Calculated properties

At the TM level, Co₃Hf₂Re (#194) shows a calculated band-gap energy of 0.00 eV.

At the r²SCAN level, NaLuTe2 (R-3m) shows a mean atomic volume of 30.6 Å³ per atom.

At the r²SCAN+D4 level, C₁₆H₈F₆O₆S₂ (#2) (at 6 GPa) (remark: doubtful: the cell isn't fully relaxed) shows a calculated minimum direct energy gap of 1.618 eV.

According to HSE06, Br₂Cl₂I₂Rb₂Te (#12) (-1.5% uniaxial strain along [010]) has a distance from I to its farthest first-shell neighbor of 2.928 Å and an average lateral strain of 0.609 %.

According to MACE-MPA-0 (machine-learned potential), BiBrCaSe₂ (#12) has a mean atomic volume of 31.4 Å³ per atom.

According to evGW0@r²SCAN, Li₇O₆Ta (#146) (+0.5% biaxial strain in the (10-10) plane) has a calculated band-gap energy of 7.36 eV.

At the r²SCAN level, GeHfPt (#62) (+0.5% biaxial strain in the (010) plane) shows a mean atomic volume of 16.9 Å³ per atom.

At the MACE-MPA-0 (machine-learned potential) level, O₁₂Se₄SnTi (#2) shows a formation energy of -1.45 eV per atom.

According to rMS-RPBEl, Mg₄O₈PbSi (#156) has an electron effective mass of 0.48 m_e.

At the M06-SX level, Pt₂S₅SeTi (#156) shows a calculated band-gap energy of 0.82 eV.

According to HSE06, Ag₂CaO₄Sn (#10) has a calculated band-gap energy of 1.01 eV.

At the PBEsol+DMFT level, AsNiV₂ (#11) shows a maximum long-time d-shell magnetic moment in the paramagnetic phase of 0.350 μB, a maximum short-time (τ = 0) d-shell moment of 1.936 μB and a ratio of the quasiparticle effective mass to the band mass of 1.396.

According to HSEsol, YCr2AlO6 (R3) has a B_0 of 220 GPa.

At the rev-vdW-DF2 level, PdPt₃Se₈ (#166) shows a mean atomic volume of 22.4 Å³ per atom.

At the PBEsol+DMFT level, CrN₄Sc₃ (#13) (remark: not the ground state) shows a maximum long-time d-shell magnetic moment in the paramagnetic phase of 2.840 μB and a maximum short-time (τ = 0) d-shell moment of 3.079 μB.

According to rev-vdW-DF2, SnO (I4/m) (+2.4% biaxial strain in the (100) plane) has a mean atomic volume of 22.3 Å³ per atom. In experiments on unstrained SnO (P4/nmm), the volume is 17.46 Å³/atom (diffraction).

At the LAK level, lead diselenide (#62) (remark: doubtful: it includes the strain energy of another functional's geometry) shows a formation energy of -0.37 eV per atom.

According to HSE06+D3(BJ), C₂H₆Se₆ (#14) (at 6 GPa) has a calculated band-gap energy of 0.00 eV.

At the HSE06+BSE level, H₈N₂S₂Si₄ (#15) shows a binding energy of the lowest Q = 0 exciton of 1.191 eV, a lowest dipole-allowed exciton energy of 3.531 eV and a n at 589 nm including e–h interaction of 1.977.

According to HSE06, Bi₂S₄Sb (#74) (+2% uniaxial strain along [100], other dimensions held) has a calculated band-gap energy of 0.00 eV.

At the SOGGA11 level, Cu₂GeSTe₃Zn (#38) (at 1.5 GPa) (remark: doubtful: it relaxed to a cell whose proportions differ from the given one's by over 8%) shows a D(E) averaged from about 0.4 eV below to about 0.4 eV above E_F of 0.352 states/eV per atom.

According to LDA (VWN), PtRhV₄ (#216) has a D(E) averaged from about 0.2 eV below to about 0.2 eV above E_F of 0.944 states/eV per atom.

At the LDA+SOC level, Mo₃Se₈Ta (#187) (+1.6% biaxial strain in the (0001) plane) shows a D(E) averaged from about 0.4 eV below to about 0.4 eV above E_F of 0.202 states/eV per atom.

At the r²SCAN level, BaCu₂O₃ (#65) shows a mean atomic volume of 14.9 Å³ per atom.